Q: What does WC give for tetragonal MgTi2Zr [P4mm] (remark: doubtful)?
A: The mean Fermi velocity ⟨v_F⟩ is 2.203 10⁵ m/s.

Task: estimate the r²SCAN result for cubic Hf2CuPd [Fm-3m].
Answer: average volume per atom 17.5 Å^3/atom

Task: estimate the HSE06 result for rhombohedral Cs3K2AgSb2 [R-3m] (-1.5% biaxial strain in the (0001) plane).
Answer: strain along the (0001) plane normal 0.439 %

Task: estimate the r²SCAN result for Zn4InGaO7 [P63/mmc] (-1.2% biaxial strain in the (11-20) plane).
Answer: energy relative to the unstrained structure 2.411 meV per atom and mean in-plane stress (negative in compression) -2.702 GPa

Task: estimate the PET-OMat-S (machine-learned potential) result for wurtzite CdSe [P63mc] (-1% biaxial strain in the (10-10) plane) (remark: without LO-TO splitting).
Answer: top zone-centre optical mode 179 cm-1

Task: estimate the MACE-MPA-0 (machine-learned potential) result for hexagonal Ta4SnC2As [P-6m2].
Answer: E_form -0.50 eV atom⁻¹

Q: What does MACE-MPA-0 (machine-learned potential) give for wolframite-type InVO4 [P2/c] (+1.5% biaxial strain in the (001) plane)?
A: The energy relative to the unstrained structure is 3.675 meV per atom and the mean in-plane stress (negative in compression) is 3.299 GPa.

Q: What does PET-OMAD-S (machine-learned potential) give for monoclinic Mg4Pt3AuGa2 [C2] (+1% biaxial strain in the (001) plane)?
A: The energy relative to the unstrained structure is 1.583 meV per atom and the mean in-plane stress (negative in compression) is 1.422 GPa.

Task: estimate the r²SCAN result for MoPtAl2 [P4/mmm] (-2% biaxial strain in the (001) plane).
Answer: lowest optical phonon frequency at Γ (imaginary shown as negative) 117.2 cm-1

Task: estimate the PBEsol+D3(BJ) result for tetragonal MgZn8 [I4/mmm].
Answer: electronic density of states near the Fermi level (within about 0.2 eV) 0.267 states/eV per atom

Task: estimate the PET-MAD-S 1.6 (machine-learned potential) result for trigonal Be3Cd3Se2Te4 [P3m1].
Answer: K_0 46 GPa

Q: What does M06-SX give for monoclinic NaLiScMnSe4 [P2/m]?
A: The highest spin moment of any atom is 4.352 μB.

Task: estimate the LDA result for tetragonal ordered CdS0.25Se0.5Te0.25 [P4/mmm] (remark: doubtful: it includes the strain energy of another functional's geometry).
Answer: E_form -0.39 eV atom⁻¹

Task: estimate the HSE06 result for ScPdGa [P-6m2].
Answer: electronic density of states near the Fermi level (within about 0.2 eV) 0.423 states/eV per atom, mean Fermi velocity ⟨v_F⟩ 5.816 10⁵ m/s, Voigt–Reuss–Hill shear modulus 43.47 GPa, polycrystalline Young's modulus (Hill) 115.2 GPa, elastic constant C11 211.5 GPa and elastic constant C12 125.8 GPa

Q: What does HSE06 give for tetragonal PrScSi [I4/mmm]?
A: The theoretical energy band gap is 0.00 eV.

Q: What does r²SCAN give for monoclinic WAs2 [C2/m] (+1% biaxial strain in the (001) plane)?
A: The lowest optical phonon frequency at Γ (imaginary shown as negative) is 116.4 cm-1.

Task: estimate the AM05 result for orthorhombic ZrPdPt7 [Fmm2] (remark: doubtful: it includes the strain energy of another functional's geometry).
Answer: mixing energy relative to ZrPt8 and ZrPd8 in the I4/mmm structure -9.438 meV per atom

Task: estimate the r²SCAN+D3(BJ) result for rhombohedral ordered Sb2S1.5Se0.5Te [R3m].
Answer: E_form -0.22 eV atom⁻¹

Q: What does HSE06 give for monoclinic ordered In0.25Al0.75As0.25P0.25Sb0.5 [Cm]?
A: The mean As–neighbor distance (4 nearest neighbors) is 2.549 angstrom and the mean P–neighbor distance (4 nearest neighbors) is 2.474 angstrom.

Task: estimate the HSE06 result for orthorhombic ordered PbSe0.5Te0.5 [Pmm2] (+1.6% uniaxial strain along [010]).
Answer: a 4.474 angstrom, b lattice parameter 6.459 angstrom, lattice parameter c 4.573 angstrom, calculated density 7.803 g/cm³, average nearest-neighbour interatomic distance 3.059 angstrom and shortest Pb–neighbor distance in the first coordination shell 2.962 angstrom

Task: estimate the r²SCAN+rVV10 result for rhombohedral Sc2S3 [R-3c] (+1.6% biaxial strain in the (11-20) plane, other dimensions held).
Answer: theoretical energy band gap 1.90 eV
Experiment gives unstrained Sc2S3 (Fddd) a band gap of 2.78 eV.

Q: What does r²SCAN give for monoclinic ordered Hf0.5Zr0.25Ti0.25Se2 [C2/m] (remark: doubtful: it includes the strain energy of another functional's geometry)?
A: The E_form is -1.48 eV atom⁻¹.

Q: What does r²SCAN give for tetragonal NbAl3 [P4/mmm]?
A: The electronic density of states near the Fermi level (within about 0.2 eV) is 0.411 states/eV per atom, the mean Fermi velocity ⟨v_F⟩ is 6.116 10⁵ m/s, the free-carrier plasma energy averaged over all directions is 6.030 eV, the ħω_p,ab is 6.384 eV, the c-axis unscreened plasma energy is 5.253 eV and the ρ × λ (directional average) is 10.34 10⁻¹⁶ Ω m².

Task: estimate the GGA-PBEsol result for orthorhombic Ba2SrCdS4 [Cmmm].
Answer: lowest optical phonon frequency at Γ (imaginary shown as negative) -59.70 cm-1

Q: What does r²SCAN give for tetragonal Ir2MnGa [P4/mmm] (on the lattice of Ir2ZnGa)?
A: The average nearest-neighbour interatomic distance is 2.597 angstrom and the average of the 8 shortest interatomic distances from the Mn site is 2.626 angstrom.

Q: What does GGA-PBEsol give for ScZn2BiO6 [R3] (remark: doubtful)?
A: The average electronic part of the relative permittivity is 5.798 and the polarization-averaged long-wavelength refractive index is 2.408.

Task: estimate the GAM result for trigonal Pt2Ga2Al [P-3m1] (on the lattice of Ni2Ga2Al).
Answer: electronic density of states near the Fermi level (within about 0.2 eV) 0.156 states/eV per atom

Q: What does PET-OMat-S (machine-learned potential) give for tetragonal Ti3RhCo2 [P4/mmm]?
A: The K_0 is 158 GPa.

Task: estimate the HISS result for cubic ordered InP0.875As0.125 [F-43m].
Answer: theoretical energy band gap 1.58 eV

Task: estimate the PET-OMAD-S (machine-learned potential) result for orthorhombic ordered Mg0.5Cd0.5Te [Pmc21].
Answer: average volume per atom 33.8 Å^3/atom

Task: estimate the HSE06 result for orthorhombic ZrNiSi2 [Pmma] (on the lattice of ZrTiSi2).
Answer: electronic density of states near the Fermi level (within about 0.4 eV) 0.281 states/eV per atom

Task: estimate the vdW-DF2 result for orthorhombic CdTiO3 [Cmc21].
Answer: average volume per atom 12.6 Å^3/atom
Experiment gives CdTiO3 (Pna21) a volume of 11.03 Å³/atom (diffraction).